{"compound": "Mn2IBr2F", "space_group": "P3m1, No. 156", "method": "HSE06 hybrid DFT", "calculated minimum direct band gap [eV]": 3.48, "calculated band-gap energy (incl. SOC) [eV]": 2.28}
{"compound": "La4Bi2O9", "space_group": "P1", "method": "GW (G0W0@r²SCAN)", "calculated minimum direct band gap [eV]": 4.33, "quasiparticle renormalization factor Z at the VBM": 0.77, "quasiparticle weight at the conduction band minimum": 0.82, "calculated band-gap energy (incl. SOC) [eV]": 4.02, "calculated minimum direct band gap with spin-orbit coupling [eV]": 4.20}
{"compound": "Rb2CeY2S6", "space_group": "C2/m, No. 12", "method": "HSE06 hybrid DFT", "calculated minimum direct band gap [eV]": 2.60, "calculated band-gap energy (incl. SOC) [eV]": 2.49}
{"compound": "Na8GeSi6O18", "space_group": "R-3m, No. 166", "method": "HSE06 hybrid DFT", "calculated minimum direct band gap [eV]": 6.29, "calculated band-gap energy (incl. SOC) [eV]": 6.18}
{"compound": "TbYGeBr2", "space_group": "P3m1", "method": "HSE06 hybrid DFT", "remark": "4f levels left out", "calculated minimum direct band gap [eV]": 0.91}
{"compound": "ThS2", "space_group": "Fm-3m, No. 225", "method": "HSE06 hybrid DFT", "calculated minimum direct band gap [eV]": 3.36, "calculated band-gap energy (incl. SOC) [eV]": 3.34, "calculated minimum direct band gap with spin-orbit coupling [eV]": 3.35}
{"compound": "Na3Tl2InO6", "space_group": "C2/m, No. 12", "method": "HSE06 hybrid DFT", "calculated minimum direct band gap [eV]": 2.32, "calculated band-gap energy (incl. SOC) [eV]": 2.20, "calculated minimum direct band gap with spin-orbit coupling [eV]": 2.29}
{"compound": "ordered Mg0.5Zn0.5O", "space_group": "Pmc2_1, No. 26", "method": "GW (G0W0@r²SCAN)", "calculated minimum direct band gap [eV]": 4.71, "quasiparticle renormalization factor Z at the VBM": 0.77, "quasiparticle weight at the conduction band minimum": 0.84, "calculated band-gap energy (incl. SOC) [eV]": 4.70, "calculated minimum direct band gap with spin-orbit coupling [eV]": 4.70, "observed": "Mg0.5Zn0.5O (alloy, P63mc): band gap = 4.5 eV (film)"}
{"compound": "HfNb4S8", "space_group": "P6_3/mmc, No. 194", "method": "HSE06 hybrid DFT", "calculated minimum direct band gap [eV]": 0.77, "calculated band-gap energy (incl. SOC) [eV]": 0.37, "calculated minimum direct band gap with spin-orbit coupling [eV]": 0.68}
{"compound": "Fr2AgInBr6", "space_group": "Fm-3m, No. 225", "method": "HSE06 hybrid DFT", "calculated minimum direct band gap [eV]": 1.30, "calculated band-gap energy (incl. SOC) [eV]": 1.27, "calculated minimum direct band gap with spin-orbit coupling [eV]": 1.27}
{"compound": "PdV2O6", "space_group": "C2/m, No. 12", "method": "HSE06 hybrid DFT", "calculated minimum direct band gap [eV]": 1.78, "calculated band-gap energy (incl. SOC) [eV]": 1.59}
{"compound": "KNa2VBr6", "space_group": "R3, No. 146", "method": "HSE06 hybrid DFT", "calculated minimum direct band gap [eV]": 2.86}